Computed values

- Sn2CN4 (Aea2): PBEsol (remark: without LO-TO splitting) highest optical phonon frequency at Γ 2157 1/cm
- Ta₃Mo₃Sb₂ (R32, rhombohedral), lattice fixed to that of V₃Mo₃Sb₂: HSE06 calculated energy band gap 0.00 eV
- GaAl₃As₃Sb (P3m1, trigonal), ε_biax = +1.2% in the (0001) plane: r2SCAN strain energy Es 3.374 meV/atom, mean in-plane stress (negative in compression) 1.805 GPa
- ScHfIr2 (C2/m): PBEsol volume per atom 16.7 Å^3/atom
- Sr₂PbSiCl₂ (C2/c, monoclinic): PBEsol (remark: doubtful: it relaxed to a cell whose proportions differ from the given one's by over 8%) modulus of rigidity (Hill average) 7.06 GPa, Hill-averaged Young's modulus 19.44 GPa, highest Γ-point phonon frequency of the simulation cell 318.9 1/cm, mixing energy relative to Sr₃SiCl₂ and Pb₃SiCl₂ in the Immm structure -157.3 meV/atom, Poisson's ratio (Hill) 0.377, longitudinal wave speed cL in a polycrystal 2.849 km/s
- Sn₂Ge₃S₂Te₃ (Cm, monoclinic): rMGGAC calculated smallest valence-to-conduction band gap at the same k-point 0.765 eV
- NiAs-type titanium monoselenide, ε_biax = -2% in the (112̄0) plane: PBEsol+DMFT calculated energy band gap 0.00 eV
- BaTiP2S8 (P-3), +4.5% biaxial strain in the (0001) plane: r2SCAN cell parameter a 6.233 angstrom, c lattice constant 8.416 angstrom, ρ_calc 2.953 g cm⁻³, average nearest-neighbor distance 2.202 angstrom, smallest first-neighbour distance of barium 3.456 angstrom, longest Ba–X distance (X = first-shell neighbor) 3.606 angstrom
- BeZn2S3 (P3m1): LDA volume per atom 17.0 Å^3/atom
- Ta₄TiCN₄ (P3m1, trigonal): LDA (VWN) average DOS within approximately ±0.2 eV of the Fermi level 0.496 states/eV per atom, largest on-site spin moment 0.000 μB
- SrCo₂O₃ (Cmmm, orthorhombic): HSE06 (remark: doubtful: the cell isn't fully relaxed) largest on-site spin moment 2.605 μB
- zinc-blende cadmium telluride (F4̄3m, cubic): PBEsol volume per atom 34.2 Å^3/atom [expt.: volume 34.01 Å³/atom (diffraction)]
- CaI2 (P-62m): r2SCAN volume per atom 35.2 Å^3/atom
- Mg₃HgTe₄ (P4̄3m, cubic), pressure: 2 GPa: HSE06 volume per atom 32.5 Å^3/atom
- V₂Zn₃ (P1̄, triclinic): r2SCAN net spin moment 0.22 μ_B/atom
- PtSnTe₃S (P3m1, trigonal): r2SCAN+D3(BJ) min. optical phonon freq. at Γ (imag. as negative) 28.32 1/cm
- B20 RuGe (P2₁3, cubic), uniaxial strain ∥ [111]: +2%, transverse dimensions constant: evGW@r2SCAN (remark: doubtful) calculated smallest valence-to-conduction band gap at the same k-point 0.431 eV [expt.: unstrained RuGe (B20 cubic, P213): band gap 0.15 eV (ceramic, electrical resistivity)]
- CaEr₂S₃ (P3̄m1, trigonal): PET-OMat-S (machine-learned potential) modulus of rigidity (Hill average) 42.38 GPa, Hill-averaged Young's modulus 108.1 GPa, C11 131.5 GPa, C12 48.71 GPa, C13 59.69 GPa, C33 123.9 GPa
- Mg₅ZnO₆ (P3̄m1, trigonal), ε_biax = +1.5% in the (0001) plane: PET-OMat-S (machine-learned potential) volume per atom 10.0 Å^3/atom
- InAuI2 (C2/m), -1% uniaxial strain along [100]: r2SCAN longest Au–X distance (X = first-shell neighbor) 2.934 angstrom
- LaTi₂Zn (P4/mmm, tetragonal), lattice fixed to that of LaSc₂Zn: AM05 (remark: doubtful) average DOS within approximately ±0.2 eV of the Fermi level 1.405 states/eV per atom
- Ag3NbSeTe3 (R3m): PBEsol bulk modulus K 55 GPa
- pyrochlore lutetium titanate (Fd3̄m, cubic), pressure: 3 GPa: r2SCAN (remark: without LO-TO splitting) highest optical phonon frequency at Γ 816 1/cm
- WMo2Al (P42/mmc): PBEsol average DOS within approximately ±0.2 eV of the Fermi level 0.438 states/eV per atom, modulus of rigidity (Hill average) 137.2 GPa, Hill-averaged Young's modulus 347.7 GPa, C11 477.5 GPa, C12 140.6 GPa, C13 127.1 GPa